Simulation summary

GFN1-xTB (tight binding) run on monoclinic GeSi4C5 (No. 8), at 4 GPa finished: reciprocal of the direction-averaged inverse hole effective mass = 0.703 m₀
GGA-PBE run on LiAl5S8 (F-43m) finished: reciprocal of the direction-averaged inverse hole effective mass = 0.863 m₀, Hill-averaged shear modulus GH = 37.72 GPa, Hill-averaged Young's modulus = 97.07 GPa, C11 = 103.4 GPa, C12 = 62.14 GPa
GGA-PBE run on orthorhombic scandium(III) selenide (No. 62), +2% biaxial strain in the (100) plane, other dimensions held finished: reciprocal of the direction-averaged inverse hole effective mass = 0.510 m₀, total energy per atom referenced to zero strain = 7.870 meV/atom, mean biaxial stress (tension positive) = 2.915 GPa
GGA-PBE run on monoclinic In2Al3As5 (No. 5), +1% biaxial strain in the (001) plane finished: reciprocal of the direction-averaged inverse hole effective mass = 0.127 m₀, total energy per atom referenced to zero strain = 1.711 meV/atom, mean biaxial stress (tension positive) = 1.057 GPa
GGA-PBE run on M'-yttrium tantalate (No. 13), -0.75% biaxial strain in the (001) plane finished: reciprocal of the direction-averaged inverse hole effective mass = 1.868 m₀, total energy per atom referenced to zero strain = 1.203 meV/atom, mean biaxial stress (tension positive) = -2.038 GPa
PBE+SOC run on rhombohedral AlBNAs (No. 160) (remark: doubtful: the gap is so narrow that the bands may be inverted) finished: reciprocal of the direction-averaged inverse hole effective mass = 0.311 m₀
GLLB-SC run on Ga3PAsSb (Imm2), +2.4% uniaxial strain along [001] finished: reciprocal of the direction-averaged inverse hole effective mass = 0.098 m₀
GGA-PBEsol run on orthorhombic PbPN3 (No. 38) finished: reciprocal of the direction-averaged inverse hole effective mass = 0.817 m₀
DFT-LDA run on cubic lithium oxide (No. 224) finished: reciprocal of the direction-averaged inverse hole effective mass = 2.100 m₀
GGA-PBEsol run on orthorhombic ScGe2TaO6 (No. 38) finished: reciprocal of the direction-averaged inverse hole effective mass = 0.797 m₀
DFT-LDA run on orthorhombic LaTiNO2 (No. 51) finished: reciprocal of the direction-averaged inverse hole effective mass = 0.392 m₀
GGA-PBEsol run on cubic strontium nickel tungstate (No. 225), on the lattice of Ba2NiWO6 (remark: doubtful) finished: reciprocal of the direction-averaged inverse hole effective mass = 0.713 m₀
rev-vdW-DF2 run on Cd3Br4Cl2 (P-1), -3.6% biaxial strain in the (100) plane, other dimensions held (remark: doubtful) finished: reciprocal of the direction-averaged inverse hole effective mass = 1.065 m₀
GGA-PBE run on rhombohedral BiInGa2O6 (No. 146), +2.4% shear strain between [1-100] and [0001] (remark: doubtful) finished: reciprocal of the direction-averaged inverse hole effective mass = 2.150 m₀
SCAN run on rhombohedral InAlSb2 (No. 160), +0.75% biaxial strain in the (0001) plane finished: reciprocal of the direction-averaged inverse hole effective mass = 0.083 m₀, total energy per atom referenced to zero strain = 1.019 meV/atom, mean biaxial stress (tension positive) = 0.790 GPa
mBJ run on SnSiO4 (C2), -1.2% biaxial strain in the (010) plane finished: reciprocal of the direction-averaged inverse hole effective mass = 4.375 m₀
DFT-LDA run on trigonal tin nitride (No. 159) (remark: doubtful) finished: reciprocal of the direction-averaged inverse hole effective mass = 1.480 m₀
optB88-vdW run on ZrHfSiO6 (P2), at 1.5 GPa (remark: doubtful) finished: reciprocal of the direction-averaged inverse hole effective mass = 2.342 m₀
TASK run on orthorhombic Cu2MnGeS4 (No. 31) finished: reciprocal of the direction-averaged inverse hole effective mass = 0.565 m₀, largest local magnetic moment (spin contribution) = 4.381 μ_B [experiment: ordered moment = 4.3 μB (for Mn, neutron diffraction)]
GGA-PBE run on hexagonal AlNbC2 (No. 186) finished: reciprocal of the direction-averaged inverse hole effective mass = 0.747 m₀, Hill-averaged shear modulus GH = 64.00 GPa, Hill-averaged Young's modulus = 169.3 GPa, C11 = 263.3 GPa, C12 = 125.8 GPa
GFN1-xTB (tight binding) run on monoclinic W3MoSe7Te (No. 8), +1.12% shear strain between [001] and [010] finished: reciprocal of the direction-averaged inverse hole effective mass = 1.014 m₀, total energy per atom referenced to zero strain = 0.556 meV/atom, shear stress = 0.836 GPa
GGA-PBEsol run on Ca5As3H (P63/mcm), +2% biaxial strain in the (0001) plane finished: reciprocal of the direction-averaged inverse hole effective mass = 0.192 m₀, total energy per atom referenced to zero strain = 7.518 meV/atom, mean biaxial stress (tension positive) = 2.703 GPa
DFT-LDA run on CdCl2-type nickel chloride, -3% biaxial strain in the (0001) plane finished: reciprocal of the direction-averaged inverse hole effective mass = 1.137 m₀, largest local magnetic moment (spin contribution) = 1.403 μ_B [experiment: unstrained NiCl2 (CdCl2 type, R-3m): ordered moment = 2.11 μB (for Ni)]
GLLB-SC run on SnSi2O6 (C2/c) (remark: doubtful) finished: reciprocal of the direction-averaged inverse hole effective mass = 3.962 m₀
GGA-PBE run on Mg2Zn3O5 (R3m), at 2 GPa finished: reciprocal of the direction-averaged inverse hole effective mass = 0.826 m₀
GGA-PBE run on PtZrTiS6, 2D sheet, on the lattice of HfZrTiS6 finished: reciprocal of the direction-averaged inverse hole effective mass = 0.488 m₀
rSCAN run on rhombohedral TiSi6C7 (No. 160), -0.75% uniaxial strain along [0001] finished: reciprocal of the direction-averaged inverse hole effective mass = 0.791 m₀
GGA-PBEsol run on rhombohedral Ba2Zr2Ti3O12 (No. 148), +4.5% uniaxial strain along [11-20] (remark: doubtful) finished: reciprocal of the direction-averaged inverse hole effective mass = 1.922 m₀
GGA-PBEsol run on monoclinic YScGa4N6 (No. 8) finished: reciprocal of the direction-averaged inverse hole effective mass = 1.449 m₀
PBE+D3(BJ) run on elpasolite (dipotassium sodium hexafluoroaluminate) (remark: doubtful) finished: reciprocal of the direction-averaged inverse hole effective mass = 3.563 m₀
GGA-PBEsol run on monoclinic MgCd3ZnTe5 (No. 8), +2% biaxial strain in the (001) plane, other dimensions held finished: reciprocal of the direction-averaged inverse hole effective mass = 0.198 m₀, total energy per atom referenced to zero strain = 6.703 meV/atom, mean biaxial stress (tension positive) = 1.705 GPa
GGA-PBE run on rhombohedral Lu2GaAlO6 (No. 146) finished: reciprocal of the direction-averaged inverse hole effective mass = 2.586 m₀